Relaxed structures from a DFT study of Na on Hf's site in HfZrO4 (Cmmm)

They can include metastable forms and reference structures, such as a clean host or a free molecule. Learned potentials proposed many of the starting structures, and made any amorphous part.

A periodic cell (Hf11NaO48Zr12, charge +1), relaxed in r2SCAN with forces of up to 0.28 eV/Å left:
72
Lattice="6.855 -6.8707 0 -6.855 -6.8707 0 0 0 -9.7154" pbc="T T T"
O -1.296 -10.37 -9.709
O -5.25 -6.24 -8.889
O 0.51 -12.452 -8.153
Zr 3.386 -6.858 -8.159
O -0.036 -5.568 -8.168
O 3.299 -4.716 -8.177
Zr 0.083 -10.248 -8.117
O 3.402 -8.974 -8.093
O -3.432 -8.942 -8.137
O -0.038 -8.202 -8.071
O -3.288 -4.694 -8.072
Zr -0.186 -3.433 -8.071
Zr -3.442 -6.812 -8.036
O -0.137 -1.474 -7.937
O -1.357 -10.417 -6.598
Hf -0.012 -0.121 -6.579
Hf 3.4 -10.289 -6.465
O 1.335 -10.249 -6.46
O 2.052 -6.853 -6.455
O -2.109 -6.803 -6.476
Hf 0.01 -6.771 -6.486
O 4.777 -6.758 -6.546
O 1.31 -3.494 -6.516
Hf 3.382 -3.439 -6.53
O -4.783 -6.929 -6.396
O -1.377 -3.504 -6.413
O -0.005 -12.369 -4.956
Zr -0.093 -10.244 -4.914
O -3.398 -8.991 -4.901
O 3.46 -8.956 -4.87
O -0.092 -8.177 -4.924
Zr -3.455 -6.868 -4.893
Zr 3.46 -6.848 -4.897
O 3.423 -4.742 -4.88
Zr 0.036 -3.417 -4.884
O -0.013 -1.307 -4.891
O -0.02 -5.544 -4.824
O -3.479 -4.754 -4.838
Hf -0.007 -13.538 -3.429
O -1.367 -10.334 -3.265
Hf 3.37 -10.262 -3.26
O 1.311 -10.24 -3.32
Hf 0.066 -6.966 -3.269
O 2.08 -6.892 -3.303
O 1.324 -3.451 -3.257
Hf 3.411 -3.427 -3.263
O -4.799 -6.965 -3.233
O 4.809 -6.905 -3.235
O -2.073 -6.845 -3.248
O -1.367 -3.373 -3.248
O 0.06 -12.433 -1.8
Zr -3.333 -6.864 -1.767
Zr 0.03 -10.444 -1.661
Zr -0.095 -3.642 -1.718
O -3.35 -8.958 -1.638
O 3.416 -8.982 -1.633
O -0.077 -8.243 -1.649
Zr 3.418 -6.855 -1.604
O 0.001 -5.637 -1.626
O -3.492 -4.771 -1.639
O 3.37 -4.725 -1.634
O 0.903 -2.034 -0.845
O -1.371 -3.472 -0.082
Na -0.163 -0.201 -0.101
Hf -3.292 -10.276 -0.028
O 1.356 -10.263 -0.035
Hf 3.417 -10.293 -0.006
Hf -0.054 -6.973 -0.016
O -2.221 -6.872 -0.019
O 1.976 -6.914 -0.035
O 4.588 -6.835 -0.018
O 1.338 -3.235 -0.044

A periodic cell (Hf11NaO48Zr12, charge +1), relaxed in r2SCAN with forces of up to 0.19 eV/Å left:
72
Lattice="6.855 -6.8707 0 -6.855 -6.8707 0 0 0 -9.7154" pbc="T T T"
O -1.349 -10.331 -9.69
O -2.163 -6.877 -9.671
Hf -0.031 -6.909 -9.698
O 4.627 -6.807 -9.698
Hf -3.441 -3.45 -9.69
O -5.271 -6.241 -8.88
O 0.497 -12.45 -8.14
Zr 0.063 -10.241 -8.118
O -3.482 -8.961 -8.116
O 3.406 -8.979 -8.081
O -0.007 -8.185 -8.077
Zr 3.463 -6.875 -8.146
O -0.01 -5.56 -8.132
O 3.344 -4.747 -8.121
Zr 0.013 -3.397 -8.126
Zr -3.485 -6.829 -8.041
O -3.305 -4.722 -8.049
O -0.093 -1.44 -7.939
O -1.34 -10.395 -6.565
O 1.356 -10.249 -6.46
O 2.067 -6.872 -6.466
O -2.093 -6.828 -6.497
Hf -0.027 -6.783 -6.485
O 4.777 -6.791 -6.498
O 1.362 -3.505 -6.474
Hf -3.401 -3.436 -6.463
Hf 3.42 -3.447 -6.502
Hf 0.003 -0.111 -6.527
O -4.767 -6.903 -6.377
O -1.336 -3.496 -6.446
Zr 3.349 -6.879 -4.997
O -0.051 -12.394 -4.905
Zr -0.031 -10.279 -4.89
O -3.405 -8.994 -4.888
O -0.008 -8.171 -4.907
Zr -3.399 -6.874 -4.909
Zr 0.002 -3.406 -4.876
O 0.062 -1.309 -4.896
O 3.5 -8.951 -4.837
O 0.094 -5.553 -4.843
O -3.499 -4.769 -4.843
O 3.47 -4.785 -4.816
O -1.373 -10.241 -3.257
O 1.328 -10.23 -3.295
O -1.954 -6.86 -3.338
Hf 0.143 -6.929 -3.276
O 2.197 -6.88 -3.267
Hf -6.605 -6.701 -3.326
O -1.392 -3.583 -3.304
Hf -3.445 -10.285 -3.244
Hf 3.388 -10.294 -3.235
O -4.627 -6.949 -3.176
O 1.323 -3.372 -3.195
O 5.164 -7.399 -2.778
O -0.598 -1.311 -2.093
O 0.112 -12.332 -1.824
Zr -3.097 -6.858 -1.768
O 3.439 -4.765 -1.659
Zr -0.109 -3.544 -1.669
Zr -0.028 -10.374 -1.631
O 3.37 -9.022 -1.595
O -3.417 -8.925 -1.589
O -0.042 -8.169 -1.633
O -0.061 -5.577 -1.638
O -3.44 -4.812 -1.605
Zr 3.395 -6.901 -1.512
Na -0.144 -0.185 -0.153
O 1.31 -3.344 -0.104
O 1.347 -10.257 -0.019
O 2.017 -6.896 0
O -1.362 -3.428 -0.029
Hf 3.416 -3.439 -0.01

A periodic cell (Hf23NaO96Zr24, charge +1), relaxed in r2SCAN with forces of up to 0.11 eV/Å left:
144
Lattice="-13.71 0 0 -6.855 -6.8707 9.7154 -6.855 6.8707 9.7154" pbc="T T T"
Zr -3.435 -0.017 1.586
Zr -10.289 0.068 1.726
O -15.774 0.091 3.216
Hf -6.843 0.067 3.231
Hf -13.685 -0.097 3.259
O -4.793 0.001 3.265
O -8.943 0.054 3.272
O -11.604 -0.043 3.377
Zr -6.9 -3.348 4.842
O -17.109 -2.119 4.844
O -6.883 -1.294 4.826
Zr -17.106 0.003 4.834
Zr -13.723 3.404 4.83
O -10.26 -2.107 4.857
O -13.719 -1.348 4.893
Zr -10.253 0.024 4.909
O -13.695 1.318 4.886
O -6.863 1.347 4.884
O -17.137 2.116 4.864
O -10.246 2.145 4.867
O -5.513 -3.404 6.427
O -15.061 -3.463 6.482
O -12.353 -3.452 6.479
O -8.197 -3.45 6.464
Hf -17.146 -3.42 6.473
Hf -10.269 -3.427 6.468
Hf -6.823 -0.067 6.476
O -15.782 0.014 6.48
Hf -13.703 0.012 6.47
O -11.616 0.001 6.504
O -8.899 0.004 6.522
O -4.755 -0.011 6.459
Hf -17.143 3.432 6.472
O -15.055 3.422 6.471
O -5.518 3.433 6.476
O -12.364 3.459 6.458
Hf -10.304 3.463 6.471
O -8.194 3.539 6.47
O -6.785 -5.577 7.927
Zr -6.947 3.243 8.018
O -13.766 -5.563 8.08
O -17.182 -4.78 8.097
O -10.28 -4.754 8.072
Zr -6.829 -3.574 8.09
Zr -13.699 -3.438 8.09
O -17.109 -2.114 8.094
O -10.26 -2.118 8.1
O -6.845 -1.369 8.082
O -13.705 -1.324 8.089
Zr -17.129 0.001 8.083
Zr -10.268 -0.006 8.102
O -13.699 1.34 8.085
O -6.783 1.257 8.116
O -17.162 2.138 8.118
O -10.257 2.119 8.08
Zr -13.683 3.444 8.065
O -17.061 4.79 8.08
O -10.305 4.756 8.096
O -13.771 5.549 8.088
O -19.657 4.845 8.91
O -15.942 -6.862 9.706
Hf -10.252 -3.461 9.707
O -8.161 -3.513 9.74
O -19.183 -3.416 9.7
Hf -17.108 -3.434 9.728
O -15.037 -3.422 9.693
O -12.348 -3.446 9.704
Hf -20.54 -0.097 9.718
O -18.473 -0.029 9.701
O -15.785 0.032 9.706
Hf -13.707 0.016 9.672
O -11.619 0.004 9.708
O -8.91 -0.016 9.71
Hf -10.292 3.439 9.712
O -8.213 3.394 9.682
Hf -17.007 3.492 9.705
O -15.02 3.452 9.708
O -12.361 3.45 9.704
O -19.22 3.638 9.682
Na -6.999 6.669 9.679
O -11.724 6.863 9.705
O -9.104 6.858 9.712
O -18.951 -6.229 10.594
O -20.052 -5.595 11.334
O -13.759 -5.535 11.312
O -10.324 -4.766 11.323
Zr -20.478 -3.409 11.315
Zr -13.701 -3.439 11.309
O -17.138 -2.079 11.319
O -10.244 -2.126 11.327
O -13.705 -1.325 11.279
Zr -17.149 0.027 11.317
Zr -10.257 -0.012 11.298
O -20.527 1.288 11.295
O -13.704 1.337 11.301
O -10.288 2.1 11.324
O -17.189 2.159 11.279
Zr -13.686 3.455 11.345
O -17.166 4.81 11.311
O -13.761 5.57 11.341
O -16.974 -4.685 11.384
O -20.533 -1.357 11.358
Zr -20.711 3.446 11.405
O -10.275 4.73 11.36
O -20.668 5.399 11.593
O -21.87 -3.565 12.884
Hf -10.254 -3.47 12.931
O -12.341 -3.441 12.928
O -22.639 0.005 12.939
O -15.784 0.017 12.924
Hf -13.724 -0.032 12.85
O -11.634 -0.008 12.903
O -15.077 3.45 12.918
Hf -17.179 3.468 12.937
O -19.182 -3.394 12.976
Hf -17.098 -3.385 12.965
O -15.013 -3.364 12.957
Hf -20.544 0.029 12.956
O -18.468 0.009 12.96
O -21.951 3.307 13.02
O -19.24 3.375 12.96
Hf -10.314 3.403 12.964
O -12.379 3.457 12.958
Zr -13.659 -3.399 14.537
O -23.964 -2.124 14.547
O -13.672 -1.284 14.523
Zr -10.321 -0.021 14.482
O -13.705 1.378 14.463
O -17.111 -2.079 14.587
O -20.591 -1.334 14.553
Zr -17.11 0.017 14.57
O -20.552 1.304 14.583
O -17.115 2.124 14.556
O -10.338 2.084 14.592
Zr -20.55 3.41 14.599
Hf -13.703 0.207 16.001
O -22.645 0.021 16.134
O -15.736 -0.054 16.204
O -11.639 -0.087 16.183
Hf -20.504 -0.023 16.174
O -18.481 0.002 16.156
Zr -23.869 0.013 17.648
Zr -17.14 0.007 17.848
Hf -20.621 -0.004 19.422

A periodic cell (Hf11NaO48Zr12, charge +1), relaxed in HSE06 with forces of up to 0.26 eV/Å left:
72
Lattice="6.855 -6.8707 0 -6.855 -6.8707 0 0 0 -9.7154" pbc="T T T"
O -1.285 -10.372 -9.707
O -5.261 -6.232 -8.885
O 0.52 -12.458 -8.157
Zr 3.385 -6.86 -8.16
O -0.034 -5.569 -8.167
O 3.313 -4.723 -8.172
Zr 0.088 -10.249 -8.12
O 3.404 -8.968 -8.099
O -3.445 -8.933 -8.132
O -0.04 -8.213 -8.074
O -3.29 -4.701 -8.065
Zr -0.176 -3.441 -8.063
Zr -3.445 -6.807 -8.029
O -0.14 -1.494 -7.937
O -1.34 -10.406 -6.595
Hf -0.015 -0.127 -6.581
Hf 3.401 -10.284 -6.467
O 1.326 -10.248 -6.469
O 2.066 -6.855 -6.453
O -2.122 -6.807 -6.476
Hf 0.014 -6.771 -6.487
O 4.764 -6.772 -6.545
O 1.299 -3.494 -6.501
Hf 3.384 -3.438 -6.527
O -4.773 -6.926 -6.395
O -1.365 -3.505 -6.419
O -0.004 -12.362 -4.956
Zr -0.084 -10.248 -4.917
O -3.4 -8.98 -4.899
O 3.46 -8.947 -4.87
O -0.085 -8.188 -4.925
Zr -3.454 -6.866 -4.894
Zr 3.46 -6.846 -4.897
O 3.426 -4.75 -4.879
Zr 0.028 -3.42 -4.878
O -0.011 -1.316 -4.886
O -0.02 -5.543 -4.826
O -3.478 -4.758 -4.839
Hf -0.009 -13.522 -3.427
O -1.355 -10.333 -3.276
Hf 3.369 -10.259 -3.257
O 1.302 -10.239 -3.316
Hf 0.076 -6.972 -3.272
O 2.093 -6.888 -3.302
O -2.081 -6.841 -3.254
O 1.31 -3.458 -3.263
Hf 3.409 -3.423 -3.264
O -4.787 -6.95 -3.235
O 4.799 -6.895 -3.232
O -1.357 -3.375 -3.24
O 0.053 -12.413 -1.797
Zr -3.322 -6.859 -1.778
Zr 0.024 -10.437 -1.666
O -0.08 -8.244 -1.651
Zr -0.095 -3.648 -1.716
O 3.424 -8.973 -1.629
O -3.346 -8.947 -1.642
Zr 3.417 -6.853 -1.602
O -0.005 -5.633 -1.631
O -3.49 -4.778 -1.644
O 3.372 -4.729 -1.631
O 0.901 -2.064 -0.84
O -1.357 -3.477 -0.072
O 1.321 -3.235 -0.062
Na -0.168 -0.212 -0.105
Hf -3.285 -10.269 -0.026
O 1.345 -10.254 -0.039
Hf 3.417 -10.299 -0.006
Hf -0.059 -6.976 -0.016
O -2.254 -6.873 -0.019
O 1.982 -6.909 -0.035
O 4.577 -6.833 -0.018

A periodic cell (Hf11NaO48Zr12, charge +1), relaxed in DD-RSH-CAM with forces of up to 0.12 eV/Å left:
72
Lattice="6.855 -6.8707 0 -6.855 -6.8707 0 0 0 -9.7154" pbc="T T T"
O -1.283 -10.351 -9.709
O -5.286 -6.227 -8.849
Zr 3.388 -6.859 -8.162
O -0.036 -5.578 -8.163
O 3.336 -4.717 -8.17
O 0.512 -12.46 -8.128
Zr 0.09 -10.247 -8.12
O 3.402 -8.967 -8.102
O -3.455 -8.933 -8.139
O -0.027 -8.214 -8.081
O -3.311 -4.698 -8.068
Zr -0.17 -3.442 -8.063
Zr -3.458 -6.8 -8.028
O -0.132 -1.5 -7.92
O -1.332 -10.382 -6.588
Hf -0.01 -0.133 -6.572
Hf 3.405 -10.282 -6.467
O 1.322 -10.242 -6.471
O -2.132 -6.814 -6.486
Hf 0.011 -6.777 -6.488
O 2.07 -6.849 -6.458
O 4.759 -6.785 -6.547
O 1.3 -3.498 -6.502
Hf 3.386 -3.43 -6.529
O -4.771 -6.928 -6.392
O -1.36 -3.505 -6.427
O -0.011 -12.358 -4.958
Zr -0.082 -10.245 -4.914
O -3.415 -8.983 -4.891
O 3.456 -8.946 -4.868
O -0.07 -8.185 -4.922
Zr -3.459 -6.867 -4.9
Zr 3.46 -6.843 -4.9
O 3.431 -4.746 -4.887
Zr 0.032 -3.421 -4.885
O -0.008 -1.316 -4.88
O -0.018 -5.547 -4.835
O -3.475 -4.755 -4.847
Hf -0.005 -13.519 -3.43
O -1.353 -10.322 -3.28
Hf 3.368 -10.265 -3.263
O 1.3 -10.243 -3.312
Hf 0.078 -6.969 -3.275
O -2.08 -6.85 -3.265
O 2.099 -6.886 -3.301
O 1.302 -3.474 -3.262
Hf 3.409 -3.43 -3.265
O -4.774 -6.928 -3.232
O 4.795 -6.886 -3.24
O -1.353 -3.388 -3.25
O 0.038 -12.4 -1.814
Zr -3.302 -6.858 -1.782
Zr 0.02 -10.429 -1.671
O -0.074 -8.238 -1.651
Zr -0.107 -3.658 -1.713
O 3.425 -8.975 -1.636
O -3.356 -8.948 -1.647
Zr 3.423 -6.851 -1.606
O -0.012 -5.64 -1.629
O -3.475 -4.774 -1.644
O 3.385 -4.726 -1.628
O 0.886 -2.095 -0.821
O -1.356 -3.492 -0.064
O 1.316 -3.251 -0.064
Na -0.166 -0.204 -0.083
Hf -3.285 -10.264 -0.028
O 1.339 -10.264 -0.04
Hf 3.418 -10.295 -0.01
Hf -0.043 -6.975 -0.015
O -2.26 -6.874 -0.014
O 1.99 -6.899 -0.038
O 4.568 -6.846 -0.021

A periodic cell (Hf11NaO48Zr12, charge +1, net moment 2 μB), relaxed in HSE06 with forces of up to 0.14 eV/Å left:
72
Lattice="6.855 -6.8707 0 -6.855 -6.8707 0 0 0 -9.7154" pbc="T T T"
O -1.34 -10.342 -9.685
O -2.214 -6.88 -9.702
O -5.288 -5.981 -8.895
O 0.561 -12.457 -8.165
Zr 0.005 -10.13 -8.121
O 3.415 -8.979 -8.082
O -3.478 -8.941 -8.115
O -0.06 -8.158 -8.075
Zr 3.423 -6.868 -8.139
O -0.059 -5.558 -8.124
O -3.336 -4.76 -8.09
O 3.382 -4.752 -8.104
Zr -0.009 -3.405 -8.097
Zr -3.304 -6.864 -7.953
O 0.019 -1.434 -7.962
O -1.336 -10.376 -6.548
O 1.331 -10.304 -6.517
O -4.745 -6.911 -6.451
Hf 0.061 -6.772 -6.457
O 4.793 -6.817 -6.517
O 1.328 -3.524 -6.458
Hf 3.398 -3.457 -6.482
Hf -3.421 -3.432 -6.47
Hf -0.003 -0.191 -6.451
O -2.087 -6.85 -6.418
O 2.1 -6.857 -6.447
O -1.341 -3.486 -6.448
O 0.04 -12.415 -4.927
Zr -0.017 -10.322 -4.891
O -3.444 -8.975 -4.876
O 3.467 -8.971 -4.863
O -0.006 -8.219 -4.933
Zr -3.515 -6.872 -4.86
Zr 3.471 -6.865 -4.868
O 0.028 -1.36 -4.856
O 0.009 -5.567 -4.811
O -3.48 -4.775 -4.845
O 3.45 -4.761 -4.847
Zr -0.018 -3.467 -4.839
Hf 0.004 -13.585 -3.268
O -1.349 -10.275 -3.272
O 1.321 -10.244 -3.275
Hf 0.093 -7.011 -3.271
O -2.052 -6.895 -3.314
O 2.113 -6.9 -3.275
Hf -3.43 -10.29 -3.246
Hf 3.404 -10.288 -3.241
O -4.735 -6.901 -3.18
O 4.794 -6.888 -3.227
O -1.358 -3.499 -3.233
O 1.333 -3.484 -3.229
O 0.074 -1.477 -1.895
O 0.031 -12.35 -1.752
Zr -3.206 -6.861 -1.774
O -0.075 -5.636 -1.661
Zr -0.006 -10.383 -1.628
O 3.429 -8.982 -1.627
O -3.473 -8.923 -1.589
O -0.087 -8.22 -1.613
Zr 3.448 -6.86 -1.593
O -3.475 -4.8 -1.601
O 3.422 -4.743 -1.639
Zr -0.007 -3.623 -1.627
Na -0.163 -0.222 -0.097
Hf 3.426 -10.281 -0.002
O 1.331 -10.215 0
Hf -0.014 -6.885 -0.013
O 2.012 -6.878 -0.017
O 4.601 -6.85 0
O 1.319 -3.469 -0.03
O -1.335 -3.41 -0.044
Hf 3.417 -3.449 -0.004

A periodic cell (Hf11NaO48Zr12, charge +1, net moment 2 μB), relaxed in DD-RSH-CAM with forces of up to 0.18 eV/Å left:
72
Lattice="6.855 -6.8707 0 -6.855 -6.8707 0 0 0 -9.7154" pbc="T T T"
O -1.331 -10.328 -9.687
O -2.227 -6.88 -9.706
O -5.325 -5.981 -8.87
O 0.539 -12.46 -8.147
Zr 0.013 -10.124 -8.122
O 3.417 -8.984 -8.087
O -3.474 -8.941 -8.115
O -0.053 -8.156 -8.08
Zr 3.416 -6.869 -8.137
O -0.056 -5.564 -8.12
O -3.348 -4.761 -8.09
O 3.39 -4.749 -8.107
Zr -0.006 -3.408 -8.097
Zr -3.301 -6.861 -7.952
O 0.016 -1.441 -7.954
O -1.326 -10.365 -6.549
O 1.33 -10.294 -6.513
Hf 0.063 -6.778 -6.457
O 4.787 -6.83 -6.518
O 1.329 -3.52 -6.458
Hf 3.403 -3.457 -6.484
Hf -3.417 -3.432 -6.473
O -4.737 -6.913 -6.447
O -2.093 -6.853 -6.424
O 2.102 -6.856 -6.447
O -1.334 -3.486 -6.449
Hf -0.003 -0.197 -6.449
O 0.033 -12.418 -4.924
Zr -0.012 -10.319 -4.892
O -3.444 -8.978 -4.875
O 3.469 -8.974 -4.863
O -0.003 -8.215 -4.927
Zr -3.512 -6.875 -4.855
Zr 3.473 -6.867 -4.869
O 3.457 -4.761 -4.853
O 0.027 -1.358 -4.852
O 0.009 -5.569 -4.819
O -3.474 -4.774 -4.849
Zr -0.012 -3.468 -4.839
Hf 0.002 -13.58 -3.271
O -1.342 -10.274 -3.274
O 1.321 -10.248 -3.277
Hf 0.094 -7.004 -3.275
O -2.052 -6.894 -3.312
O 2.115 -6.898 -3.279
Hf -3.428 -10.296 -3.249
Hf 3.409 -10.291 -3.244
O -4.73 -6.895 -3.185
O 4.786 -6.885 -3.227
O -1.348 -3.496 -3.232
O 1.333 -3.495 -3.232
O 0.059 -1.466 -1.87
O 0.026 -12.339 -1.766
Zr -3.204 -6.863 -1.782
O -0.07 -5.636 -1.658
Zr -0.003 -10.376 -1.63
O 3.429 -8.987 -1.629
O -3.468 -8.926 -1.596
O -0.078 -8.21 -1.617
Zr 3.44 -6.861 -1.596
O -3.464 -4.8 -1.604
O 3.423 -4.741 -1.637
Zr -0.001 -3.631 -1.63
Na -0.198 -0.207 -0.083
Hf 3.433 -10.284 -0.004
O 1.33 -10.226 -0.001
Hf -0.012 -6.885 -0.012
O 2.009 -6.877 -0.017
O 4.576 -6.857 -0.002
O 1.319 -3.467 -0.032
O -1.326 -3.425 -0.043
Hf 3.424 -3.444 -0.005
